Simulation summary

1. Ti₃WIrCu₅ [Amm2, orthorhombic]: LDA volume 13 Å³/atom
2. LaP3O9 [C2221]: SevenNet-l3i5 (machine-learned potential) volume 14 Å³/atom [experiment: volume = 13.90 Å³/atom (diffraction)]
3. HfZr₃S₇Se [P3m1, trigonal], under 4.5 GPa: PBE+D3(BJ) volume 20 Å³/atom
4. MgAg2In [Fm-3m]: PBE volume 19 Å³/atom
5. Cu₂NiInF₇ [Imma, orthorhombic]: PBE+U volume 13 Å³/atom
6. Pb2BiTaO6 [P4/mmm]: r2SCAN volume 15 Å³/atom
7. In7P4As2Sb [Cm]: PBE+D3(BJ) volume 28 Å³/atom
8. Mg₂Zn₅O₇ [R3m, rhombohedral]: PBEsol volume 12 Å³/atom
9. diamond-cubic Ge [Fd-3m]: PBE volume 24 Å³/atom [experiment: volume = 22.63 Å³/atom (298 K, diffraction)]
10. SiC₃ [P-4m2, tetragonal]: PBEsol volume 8 Å³/atom
11. CoFe [Cmmm], +1.5% uniaxial strain along [100]: PET-OMat-S (machine-learned potential) volume 11 Å³/atom [experiment: unstrained CoFe (Pm-3m): volume = 11.66 Å³/atom (diffraction)]
12. NbAg₂ [I4/mmm, tetragonal], under 9 GPa: PBEsol volume 16 Å³/atom
13. Pt₂S₂SeTe [Cm, monoclinic], -2% axial strain in the [100] direction: PET-OMat-S (machine-learned potential) (remark: doubtful: it relaxed to a cell whose proportions differ from the given one's by over 8%) volume 22 Å³/atom
14. TaNbHf₃Mn [R3m, rhombohedral]: PBE volume 19 Å³/atom
15. Co₂NiAl [Pmmm, orthorhombic]: EAM (force field) (remark: doubtful: it relaxed to a cell whose proportions differ from the given one's by over 8%) volume 12 Å³/atom
16. VPtS₄ [P2/m, monoclinic]: LDA volume 17 Å³/atom